Compound  Symmetry  Functional  Remark  Result  observed
ilmenite-type silver metaantimonate  -  r²SCANh  -  computed direct band gap 1.65 eV; bandgap calculated with spin–orbit coupling (SOC) 1.58 eV; D_calc 6.72 g cm⁻³; formation energy with respect to competing phases 25 meV atom⁻¹  optical gap = 2.5 eV (at room temperature, by spectroscopic ellipsometry, on a pressed pellet); AgSbO3 (Fd-3m): band gap = 2.3 eV (powder, spectroscopic ellipsometry)
KBe4F9  P-6c2  r²SCAN0  -  computed direct band gap 11.16 eV; D_calc 2.64 g cm⁻³; formation energy with respect to competing phases 47 meV atom⁻¹  -
tetragonal SrCaMg2Si2  P4/nmm  HSE06  -  computed direct band gap 0.19 eV  -
monoclinic Cs2AgAuCl6  C2/m  HSE06  -  computed direct band gap 2.23 eV  -
orthorhombic Mn2InO4  Imma  r²SCAN+rVV10  -  computed direct band gap 0.67 eV  -
Cs5Nb2S4Cl9  Immm  r²SCAN+rVV10  -  computed direct band gap 1.88 eV  -
tetragonal triberyllium diphosphide  P4_2/nmc  r²SCAN+rVV10  -  computed direct band gap 1.08 eV  -
cubic NaHg2TaBr6  Fm-3m  HSE06  -  computed direct band gap 1.71 eV  -
cubic potassium hexafluoroarsenate(V)  Fm-3m  HSE06  -  computed direct band gap 8.39 eV  -
t-barium tin tetrafluoride  -  HSE06  -  computed direct band gap 4.53 eV  -
Rb2PtC4  P-3m1  HSE06  -  computed direct band gap 1.88 eV  -
orthorhombic K4NaTlO4  I222  r2SCAN  -  computed direct band gap 1.91 eV  -
tetragonal HgIn2SiTe4  I-42m  HSE06  -  computed direct band gap 0.18 eV  -
tetragonal zinc aluminum telluride  P-4m2  r²SCAN+rVV10  -  computed direct band gap 0.98 eV  -
monoclinic PbZnB2O5  C2  HSE06  -  computed direct band gap 5.22 eV  -
triclinic K2Si4S9  P1  HSE06  -  computed direct band gap 3.64 eV  -
Ba(N3)Cl  P21/m  HSE06  -  computed direct band gap 5.59 eV; D_calc 3.62 g cm⁻³; formation energy with respect to competing phases 52 meV atom⁻¹  -
orthorhombic SrZn2OS2  Imm2  HSE06  -  computed direct band gap 3.61 eV; D_calc 4.21 g cm⁻³; formation energy with respect to competing phases -4 meV atom⁻¹  -
monoclinic K3HoO3  C2/m  HSE06  4f levels left out  computed direct band gap 3.68 eV  -
orthorhombic CsRuTeO6  Imma  r²SCAN+rVV10  -  computed direct band gap 1.02 eV  -
rhombohedral Cs2AgH  R-3m  HSE06  -  computed direct band gap 1.51 eV  -
cubic rubidium hexafluoroarsenate(V)  Fm-3m  PBE0  -  computed direct band gap 9.23 eV; D_calc 2.39 g cm⁻³; formation energy with respect to competing phases 7 meV atom⁻¹  -
orthorhombic CsBaBr3  Cmcm  HSE06  -  computed direct band gap 5.71 eV  -
monoclinic Rb2CuAuBr6  C2/m  HSEsol  -  computed direct band gap 1.39 eV; bandgap calculated with spin–orbit coupling (SOC) 1.35 eV; D_calc 4.77 g cm⁻³; formation energy with respect to competing phases 4 meV atom⁻¹  -